First-principles data

rhombohedral CaLaTeSe (R3m, no. 160) / DFT-LDA / volume 28.0 Å³/atom
cubic Sc₃SnO (Pm-3m, no. 221) / vdW-DF3-opt2 (remark: without LO-TO splitting) / highest zone-center phonon 450 cm-1
monoclinic K₃In₂GaO₆ (C2/m, no. 12) / GGA-PBEsol / shear modulus (Hill average) 53.96 GPa / Young's modulus (Hill average) 137.7 GPa / Poisson's ratio (Hill average) 0.276 / longitudinal speed of sound in a polycrystal 5.786 km/s / transverse speed of sound in a polycrystal 3.217 km/s
orthorhombic Ba₂Zn₄AlGaIn₂ (Amm2, no. 38) / PET-MAD-S 1.6 (machine-learned potential) / bulk modulus 45 GPa
In2SnTe (I-42d) / GGA-PBEsol / shear modulus (Hill average) 15.57 GPa / Young's modulus (Hill average) 40.80 GPa / elastic constant C11 48.47 GPa / elastic constant C12 29.95 GPa / elastic constant C13 28.69 GPa / elastic constant C33 50.62 GPa
F (Fmmm), at 2 GPa / DFT-LDA / lowest optical phonon at the zone centre (negative if imaginary) -78.07 cm⁻¹
tetragonal Ag₄TiTe₄ (I-42m, no. 121), under biaxial strain of -4.5% in the (110) plane / HSE06 hybrid DFT / calculated smallest direct gap 1.884 eV / energy relative to the unstrained cell 26.54 meV/atom / mean in-plane stress, positive in tension -3.363 GPa
tetragonal LaPt₅P (P4/mmm, no. 123) / PET-OMat-S (machine-learned potential) / bulk modulus 162 GPa
orthorhombic In₂AsSb (Pmm2, no. 25) / LAK / calculated band gap 0.00 eV [experimental value: InAs0.50Sb0.50 (alloy, zinc blende, F-43m): band gap 0.11 eV (film, 5 K, magneto-infrared transmission)]
trigonal BaPbWO₆ (P312, no. 149), under 2 GPa / PET-OMat-S (machine-learned potential) / volume 16.8 Å³/atom
Rh2CuAl9 (P-3m1) / HSE06 hybrid DFT / lowest optical phonon at the zone centre (negative if imaginary) 64.57 cm⁻¹
WNi (Cmcm) / r2SCAN meta-GGA / density of states within about 0.2 eV of the Fermi level 0.712 states/eV per atom